Computed values

crystal, space group, system, theory, remark, result, experiment
orthorhombic ordered Hf0.5Zr0.5O2 (100) surface, "Pmmn, no. 59", 5.4 Å film, PBE, -, IP 4.83 eV, -
rutile tin dioxide (110) surface, "P4_2/mnm, no. 136", 10.1 Å film, SCAN, -, electron affinity χ 6.53 eV, SnO2 (P42/mnm): electron affinity = 4.8 eV
monoclinic BiSbSeSTe, "Cm, no. 8", -, PBE+D3(BJ), -, mean S–neighbor distance (3 nearest neighbors) 2.708 angstrom, -
trigonal Co2Pd (10-10) surface, "P-3m1, no. 164", 6.8 Å film, PBE, -, surface energy per unit area 1.88 J m⁻², -
monoclinic LiBiSb7InTe14, "Pm, no. 6", -, MACE-MPA-0+D3(BJ) (machine-learned potential), -, incompressibility 38 GPa, -
orthorhombic Al3NiPtTi (010) surface, "Amm2, no. 38", 7.8 Å film, PBE, -, N(E) within ~0.2 eV of EF 0.611 states/eV per atom, -
diamond-cubic germanium, "Fd-3m, no. 227", -, PET-MAD-S 1.6 (machine-learned potential), -, volume 23.0 Å³/atom, "volume = 22.64 Å³/atom (298 K, diffraction)"
In3Al2P4Sb, Cm, "(010) surface, 6.2 Å film", PBE, -, electron affinity χ 4.77 eV, -
tetragonal AuNa2 (101) surface, "I4/mcm, no. 140", 4.4 Å film, PBEsol, -, avg. NN distance rNN 2.874 angstrom; geometric slab thickness excluding atomic radii 3.152 angstrom; closest atom–atom distance 2.730 angstrom, -
rhombohedral lutetium sulfide (Lu2S3), "R-3c, no. 167", -, rVV10, -, calculated electronic band gap 2.41 eV, band gap = 3.18 eV (corundum)
wurtzite aluminum nitride (10-10) surface, -, 8.1 Å film, PBEsol, -, IP 5.71 eV, "AlN (P63mc): ionisation energy = 9.5 eV (air-exposed epitaxial film, unchanged after sputter and anneal, synchrotron ARUPS)"
MoW2S5Se, -, "bromine incorporated on the sulfur sublattice (site 4 of 5) in a sheet, 1 in 15", WC, doubtful, electron affinity χ 4.44 eV, -
rock-salt cesium chloride, -, "barium incorporated on the cesium sublattice, 1 in 16", SevenNet-0 (machine-learned potential), -, substitution energy E_sub -1.87 eV, -
orthorhombic ordered Mg0.6Zn0.4O (001) surface, "Immm, no. 71", 7.5 Å film, r2SCAN, -, IP 4.22 eV, -
gallium(II) sulfide (GaS), -, "nanosheet, under +1.2% of biaxial strain in its plane", TPSS, -, IP 6.24 eV, -
tetragonal magnesium acetylide (MgC2), "I4/mmm, no. 139", "(001) surface plane, 14.1 Å film", r2SCAN, -, IP 7.01 eV, -
hexagonal Fe3Re (0001) surface, "P6_3/mmc, no. 194", 4.0 Å film, r2SCAN, doubtful, N(E) within ~0.2 eV of EF 1.631 states/eV per atom, -
HfNbCP, P4/mmm, -, PBEsol, -, N(E) within ~0.4 eV of EF 0.442 states/eV per atom; highest Γ-point phonon frequency of the simulation cell 462.8 cm⁻¹, -
tetragonal LaOCl, P4/nmm, "S substituting for Cl, 1 in 8", PBE, -, lattice parameter a 4.123 angstrom; c lattice constant 7.039 angstrom; mean distance between the dopant and its 18 nearest neighbours 3.488 angstrom; volumetric strain based on volume per atom 0.458 %, -
trigonal V2Nb2TaN5, "P3m1, no. 156", -, r2SCAN, doubtful: it includes the strain energy of another functional's geometry, ΔEf -1.31 eV per atom, -
B2 nickel monoaluminide (110) surface, -, 10.1 Å film, PBE, -, N(E) within ~0.2 eV of EF 0.525 states/eV per atom, -
zinc-blende GaP, F-43m, -, revPBE, doubtful: it includes the strain energy of another functional's geometry, ΔEf -0.39 eV per atom, "formation enthalpy = -102.5 kJ/mol (zincblende, 300 K)"
Co2CuAl, C2/c, -, r2SCAN, -, N(E) within ~0.2 eV of EF 0.537 states/eV per atom; spin polarization near the Fermi level -43.38 %; maximum site-projected spin moment 1.657 μ_B, -
hexagonal VMoS4, "P-6m2, no. 187", "iron incorporated on the vanadium sublattice, 1 in 4", rev-vdW-DF2, -, substitution energy E_sub 1.05 eV, -